Calculations on Pd<sub>4</sub>TiSc<sub>3</sub> [I4/mmm, no. 139] with PBEsol yield a calculated VBM–CBM gap of 0.0 eV.
Calculations on Bi<sub>2</sub>MgO<sub>4</sub> [C2/m, no. 12] (at 4.5 GPa) with r2SCAN0+SOC yield a calculated VBM–CBM gap of 3.8 eV.
With HSE12, we obtain for Cu2In3Si2 [C2/m] (remark: doubtful: it relaxed to a cell whose proportions differ from the given one's by over 8%) a calculated VBM–CBM gap of 0.0 eV.
With r2SCAN, we obtain for VZr<sub>3</sub>HfO<sub>10</sub> [R3m, no. 160] a calculated VBM–CBM gap of 0.0 eV.
With evGW@r2SCAN, we obtain for VCrO<sub>4</sub> [C2/m, no. 12] a calculated VBM–CBM gap of 2.5 eV. Measurements on VCrO4 (orthorhombic VCrO4-type (phase III), Cmcm) find a band gap of 2.62 eV (powder, 300 K, optical absorption).
With SCAN0, we obtain for Al<sub>2</sub>GeSe [I-42d, no. 122] (at 4 GPa) a calculated VBM–CBM gap of 2.5 eV.
Calculations on NiCrW [Imma, no. 74] ((010)-plane biaxial strain: +2%, cell clamped out of plane) with optPBE-vdW yield a calculated VBM–CBM gap of 0.0 eV.
Calculations on Mo<sub>2</sub>NbSe<sub>4</sub>Te<sub>2</sub> [P-6m2, no. 187] (+1.6% axial strain in the [11-20] direction) with HSE06+D3(BJ) yield a calculated VBM–CBM gap of 0.0 eV.
With evGW@r2SCAN, we obtain for Cs2SnF6 [Fm-3m] a calculated VBM–CBM gap of 11.4 eV.
With HSE06, we obtain for Al<sub>2</sub>MoTi<sub>3</sub> [P-3m1, no. 164] (+1.5% axial strain in the [0001] direction) a calculated VBM–CBM gap of 0.0 eV.
Calculations on GaPt<sub>2</sub>Fe [I4/mmm, no. 139] with PBEsol+DMFT yield a calculated VBM–CBM gap of 0.0 eV.
With PBEsol, we obtain for V<sub>5</sub>Te<sub>4</sub> [I4/m, no. 87] (at 3 GPa) a calculated VBM–CBM gap of 0.0 eV.
Calculations on C<sub>9</sub>H<sub>6</sub>FNO<sub>3</sub>Se [P-1, no. 2] with HSE06+D3 yield a calculated VBM–CBM gap of 4.0 eV.
Calculations on Cu<sub>4</sub>O<sub>3</sub> [I4<sub>1</sub>/amd, no. 141] (-0.75% axial strain in the [100] direction) with HSE06 (remark: doubtful) yield a calculated VBM–CBM gap of 1.8 eV. Measurements on Cu4O3 (I41/amd) find a band gap of 1.34 eV (film, UV-visible transmission).
Calculations on Ga2Se2Te [I41md] (+1.5% biaxial strain in the (001) plane) with GW (G₀W₀@HSE06) yield a calculated VBM–CBM gap of 3.2 eV.
With PBEsol, we obtain for ZnMg<sub>3</sub>O<sub>4</sub> [Pmmm, no. 47] (biaxially strained by +1% in the (100) plane) a calculated VBM–CBM gap of 2.8 eV.
Calculations on ZrAu<sub>2</sub>K<sub>2</sub>Te<sub>4</sub> [C222, no. 21] with r2SCAN yield a calculated VBM–CBM gap of 0.7 eV.
With HSE06, we obtain for Sn<sub>4</sub>SiCGe<sub>4</sub> [P1, no. 1] (at 3 GPa) a calculated VBM–CBM gap of 0.7 eV.
With HSE06, we obtain for InFe<sub>2</sub>Mn [P4/mmm, no. 123] a calculated VBM–CBM gap of 0.0 eV.
With HSE06, we obtain for Ir2Pt7 [P-31m] a calculated VBM–CBM gap of 0.0 eV.
Calculations on MgKSbBr<sub>2</sub>Cl<sub>4</sub> [C2, no. 5] with HSE06 yield a calculated VBM–CBM gap of 4.1 eV.
Calculations on AlBN<sub>2</sub> [C2/m, no. 12] with HSE06@PBE yield a calculated VBM–CBM gap of 4.3 eV.
With mTASK, we obtain for W2TiS2Se4 [P3m1] (-1.2% uniaxial strain along [11-20]) a calculated VBM–CBM gap of 0.0 eV.
Calculations on MnIrCoAl [P4/nmm] with r2SCAN yield a calculated VBM–CBM gap of 0.0 eV.
With rev-vdW-DF2, we obtain for fluorite-type GeO<sub>2</sub> a calculated VBM–CBM gap of 0.0 eV. Measurements on GeO2 (rutile, P42/mnm) find a band gap of 4.68 eV (10 K, optical absorption).
With r2SCAN, we obtain for Mo<sub>3</sub>W<sub>5</sub> [P4/mmm, no. 123] a calculated VBM–CBM gap of 0.0 eV.
With HSE06, we obtain for GaAlHf<sub>6</sub>N [F-43m, no. 216] (same cell size and shape as Hf<sub>6</sub>InGaN) a calculated VBM–CBM gap of 0.0 eV.
Calculations on Pd3PtNi6 [Cm] (Cm order with 41% unlike pairs) with r2SCAN yield a calculated VBM–CBM gap of 0.0 eV.
Calculations on ScTlF<sub>6</sub> [R-3, no. 148] with HSE06 yield a calculated VBM–CBM gap of 6.3 eV.
Calculations on Hf<sub>2</sub>BaSrO<sub>6</sub> [P4/mmm, no. 123] with HSE06@PBE yield a calculated VBM–CBM gap of 5.5 eV.
Calculations on Cs<sub>2</sub>SiF<sub>6</sub> [Fm-3m, no. 225] (biaxially strained by +1% in the (111) plane) with HSE06 yield a calculated VBM–CBM gap of 9.0 eV.
With PBEsol, we obtain for Co<sub>8</sub>W<sub>3</sub>Nb [P-4m2, no. 115] a calculated VBM–CBM gap of 0.0 eV.